Simulation summary

zinc-blende CdSe in F-43m, start: r²SCAN by GW (G₀W₀@r²SCAN) => theoretical bandgap energy 1.74 eV [measured: band gap = 1.7 eV (sphalerite, 300 K, direct)]
Cr17Cu18Al18 in P4mm, no spin by r²SCAN => theoretical bandgap energy 0.00 eV
Dy2TeS2 in Immm by DD-RSH-CAM (remark: 4f levels left out) => theoretical bandgap energy 2.89 eV
MnTe7S8O32 in P1 by HSE => theoretical bandgap energy 1.93 eV
ordered GeTe0.5Se0.5 in R3m by HSE => theoretical bandgap energy 0.77 eV
Na2RuONBr5 in Pnma by G0W0 with spin-orbit coupling => theoretical bandgap energy 3.65 eV
MgTe in F-43m, start: r²SCAN by GW (G₀W₀@r²SCAN) => theoretical bandgap energy 4.33 eV [measured: band gap = 3.5 eV (quoted in the Experimental column of Table 1)]
scandium selenide (Sc5Se7) in P-1 by r²SCAN+rVV10 => theoretical bandgap energy 0.00 eV
zinc tetraphosphide (ZnP4) in P41212 by HSE => theoretical bandgap energy 1.50 eV
Lu2Te4O11 in C2/c by HSE => theoretical bandgap energy 4.71 eV
K3Cu3As2 in R-3m by HSE => theoretical bandgap energy 2.06 eV
strontium bismuth gold oxide (Sr20BiAu7O32) in Fmm2, no spin by r²SCANh => theoretical bandgap energy 2.28 eV